DFT results

crystal	space group	case	lab value	method	V/N [Å^3/atom]
Lu0.625Y0.375VO3	Pnma	random alloy	-	r²SCAN+U	11
Sr2Cu(PO4)2	No. 12	-	-	r²SCAN	14
Pb0.945Sn0.055S	No. 225	random alloy	-	r²SCAN+rVV10	26
ordered Hg0.25Zn0.75Te	No. 31	-	-	r²SCAN+rVV10	30
Au0.746Rh0.254	No. 225	random alloy	-	r²SCAN	17
Y2.5Sc2.5Ge3	P63/mcm	random alloy	-	r²SCAN	23
argyrodite-type Ag7AsS6	-	-	volume 20.52 Å³/atom (diffraction)	r²SCAN	21
Ag3AsS4	Pmn21	-	volume 22.33 Å³/atom (diffraction)	r²SCAN	23
BaSrPdCu	No. 160	-	-	r²SCAN+rVV10	34
Sr6Rh5O15	No. 155	-	-	r²SCAN	14
ordered Ta0.25Nb0.75S2	No. 166	-	-	r²SCAN+rVV10	20
Nb0.25Mn0.75B2	No. 191	random alloy	-	r²SCAN	8
RbAgBi2Br8	P-1	-	-	r²SCAN+rVV10	35
YBr2F	No. 194	-	-	r²SCAN+rVV10	24
β-BBO (BBO)	-	-	volume 13.85 Å³/atom (173 K, diffraction)	r²SCAN	14
CuGaTeS	No. 122	random alloy	-	r²SCAN+rVV10	22
Nb2RhS6	C2/m	-	-	r²SCAN+rVV10	19
K4Er3ScO8	No. 166	-	-	r²SCAN	15
Ti3SbS8	No. 166	-	-	r²SCAN+rVV10	21
CdSTe (37.5% Te)	No. 186	random alloy	-	r²SCAN+rVV10	28
LaY0.625In0.375O3	No. 62	random alloy	-	r²SCAN	15
BiSeBr	P63mc	-	-	r²SCAN+rVV10	32
Cu0.375Ag0.625AlS2	No. 122	random alloy	-	r²SCAN	20
ScPt0.238Ni0.762Sn	No. 189	random alloy	-	r²SCAN	18
Ti5Si1.5Ga1.5	No. 193	random alloy	-	r²SCAN	16
Ca2Ge0.125Si0.875O4	No. 62	random alloy	-	r²SCAN	14
MnGe3Br8	R-3m	-	-	r²SCAN+U+rVV10	29
ordered CdTe0.75Se0.25	No. 215	-	-	r²SCAN+rVV10	33
GdTi0.875Ga0.125O3	Pnma	random alloy	-	r²SCAN+U	12
C18H18ClFeN	No. 2	-	-	r²SCAN+rVV10	9
Bi1.467Sb0.533Te3	R-3m	random alloy	-	r²SCAN+rVV10	34
InTaSe2	No. 187	-	-	r²SCAN	24